crystal, space group, functional, remark, enthalpy of formation [eV atom⁻¹], measured
LiClO4, Pnma, r2SCAN+rVV10, -, -0.71, formation enthalpy -380.74 kJ/mol (298.15 K)
PdH, No. 225, rVV10, -, -0.01, -
Rb₂CuCl₄, No. 64, MS2, -, -1.49, -
ordered In₀.₅Al₀.₅P, No. 122, PBE0, -, -0.55, -
Zn2MoO4(TeO3), P21, "HSE06, corrected for spin-orbit coupling", -, -1.56, -
LiLuF4, I41/a, HSE06+D3, -, -3.92, -
BaIn₂O₄, No. 14, r2SCAN+rVV10, -, -2.22, -
K₃CdB₅O₁₀, No. 14, DFT (PBEsol), it relaxed far from the starting structure, -2.29, -
LuCoC₂, No. 38, DFT (PBE), -, -0.33, -
α-Li₂IrO₃, -, "HSE06, corrected for spin-orbit coupling", -, -1.44, -
Na₂Ti₂Sb₂O, No. 139, "r2SCAN+rVV10, corrected for spin-orbit coupling", -, -1.26, -
vysotskite (PdS), -, LAK, -, -0.47, formation enthalpy -75 kJ/mol
GaV₄S₈, No. 216, LAK, -, -1.12, -
Heusler Co₂TiSn, No. 225, "r2SCAN+rVV10, corrected for spin-orbit coupling", -, -0.40, "formation enthalpy -154 kJ/mol (powder, 298 K, high-temperature direct synthesis calorimetry)"
D024 ZrPd3, P63/mmc, "PET-OMATPES (a learned potential that was trained on r2SCAN), at its own relaxed structure and not DFT's", -, -0.85, "formation enthalpy -337.6 kJ/mol (powder, direct synthesis calorimetry)"
Fe3Si, Fm-3m, r2SCAN0, -, -0.12, formation enthalpy -93.8 kJ/mol (298 K)